## V3HfS6 (R-3, No. 148)
HSE06 results
calculated bandgap: 1.3 eV

## Mn2CaGe2 (Fmmm, No. 69)
r2SCAN results
calculated bandgap: 0.0 eV

## NOIF4 (I4cm, No. 108), pressurized to 3 GPa
SCAN+rVV10 results
calculated bandgap: 1.2 eV

## Ag2InBS4 (I-4), +2% biaxial strain in the (001) plane
r2SCAN+D3(BJ) results
calculated bandgap: 1.6 eV

## ZnBa2SeO6 (Fm-3m, No. 225), (001) biaxial strain, ε = -1.2%
B1WC results
calculated bandgap: 1.3 eV

## Cu2P (Fm-3m, No. 225)
HSE06 results
calculated bandgap: 0.0 eV

## AuPt2Mg3 (P4/mmm, No. 123), under biaxial strain of +1.5% in the (110) plane, other dimensions fixed
SCAN results
calculated bandgap: 0.0 eV

## Na3TeF (Pm-3m, No. 221), uniaxial strain ε = +2.4% along [111]
HSE06 results
calculated bandgap: 3.1 eV

## AgAuZnLa (R3m, No. 160)
r2SCAN+SOC results
calculated bandgap: 0.0 eV

## NiGeO3 (R3c, No. 161)
r2SCAN50 results
remark: not the ground state
calculated bandgap: 7.7 eV

## InSbS2Se (P21/m, No. 11)
r2SCAN+D3(BJ) results
calculated bandgap: 1.4 eV

## tantalum diantimonide (TaSb2) (I4/mmm, No. 139), with the lattice vectors of HfSb2
r2SCAN results
calculated bandgap: 0.0 eV
observed: unstrained TaSb2 (C2/m): band gap = 0 eV (a metal, no gap)

## Ga2TeSe (R3m, No. 160), (0001) biaxial strain, ε = +1.5%
HSE06+D3 results
calculated bandgap: 1.0 eV
observed: GaTe0.5Se0.5 (alloy, monoclinic, C2/m): band gap = 1.8 eV (nanostructure, photoluminescence)

## Sb2S2Te (R-3m, No. 166), (0001) biaxial strain, ε = +0.75%
PBEsol+D3 results
calculated bandgap: 0.3 eV

## MgHg3O4 (Pmmm)
TPSS results
calculated bandgap: 0.0 eV

## NiPtTi2Ge2 (R3m, No. 160), uniaxial strain ε = +2% along [0001]
DD-r2SCANH results
calculated bandgap: 1.0 eV

## In4P2AsSb (P3m1, No. 156)
SOGGA results
calculated bandgap: 0.0 eV

## Ti2ScB4 (Immm, No. 71)
r2SCAN+rVV10+SOC results
calculated bandgap: 0.0 eV

## Ti3Te5Se (P31m)
HSE06+D3(BJ) results
calculated bandgap: 0.0 eV

## PbCdAg2Te4 (I-42m, No. 121)
HSEsol results
calculated bandgap: 0.0 eV

## Be2Li3NaTe4 (Cm, No. 8)
PBEsol results
calculated bandgap: 2.1 eV

## Nb3WC4 (P-6m2, No. 187)
PBEsol results
calculated bandgap: 0.0 eV

## BiSI (P21/m)
HSE06+D3 results
calculated bandgap: 2.2 eV
observed: BiSI (Pnma): band gap = 1.5 eV (powder, room-temperature diffuse reflectance)

## LuMn2Ge2 (Fmmm)
HSE06 results
calculated bandgap: 0.0 eV